First-principles data

* CsZnBr3 (cesium zinc bromide) (C2/m, #12), (001) facet, 17.4 Å slab: hybrid DFT (HSE06) VBM depth below vacuum 7.2 eV
* TaAs2 (C2/m), neutral As vacancy (6-fold site), 36-atom cell, Ta-rich: DFT (r2SCAN) E_form 2.1 eV
* Ta-W compound Ta3W5 (Im-3m, #229), Zr_{Ta}, 1 in every 12 substituted: DFT (r2SCAN) lattice parameter a 6.432 Å, doped-site bond distance d_avg, averaged over the 8 nearest neighbours 2.813 Å, change in average atomic volume 0.593 %
* ordered In0.25Ga0.75Se0.75S0.25 (Pm, #6), ultrathin sheet, 1L: rev-vdW-DF2 VBM depth below vacuum 6.1 eV
* ordered MoS0.6Se1.4 (Cm, #8): HSE06+D3(BJ) calculated E_g 1.4 eV
* ordered HfS1.6Se0.4 (P3m1, #156): DFT (r2SCAN) calculated maximum gap around the Fermi energy 0.929 eV, calculated occupied-unoccupied gap 0.929 eV [measured: HfS1.6Se0.4 (alloy, P-3m1): band gap = 1.73 eV (300 K, optical absorption edge)]
* MgHfPt2Sb2 (magnesium hafnium platinum antimonide) (Fdd2, #43), Hf_{Pt}×, 24-atom cell, chemical potentials of the pure elements: DFT (r2SCAN) E_form 4.8 eV
* Ba3MoO6 (C2/m), (010) surface, 6.0 Å film: HISS (remark: doubtful: it includes the strain energy of another functional's geometry) E_surf 0.6 J/m2
* Zr4GaPN2 (P-6m2, #187): PET-OMat-S (machine-learned potential) c44 110.9 GPa, isotropic Poisson ratio (VRH) 0.244, longitudinal acoustic velocity (polycrystalline average) 6.361 km/s, polycrystalline transverse sound velocity 3.699 km/s, Debye temperature derived from elastic moduli 486.9 K
* Ta3Nb5 (P4/mmm), (110) surface, 9.3 Å film: DFT-PBEsol density of states within about 0.2 eV of the Fermi energy 1.291 states/eV per atom
* ordered Hf0.5Zr0.25Ti0.25O2 (Pm, #6), V_{Hf}× (site 1 of 2), 24-atom cell, chemical potentials of the pure elements: MACE-MPA-0+D3(BJ) (machine-learned potential) E_form 15.0 eV
* Y5Au2Sb (yttrium gold antimonide) (I4/mcm, #140), V_{Sb}×, 32-atom cell, chemical potentials of the pure elements: DFT-PBEsol E_form 3.9 eV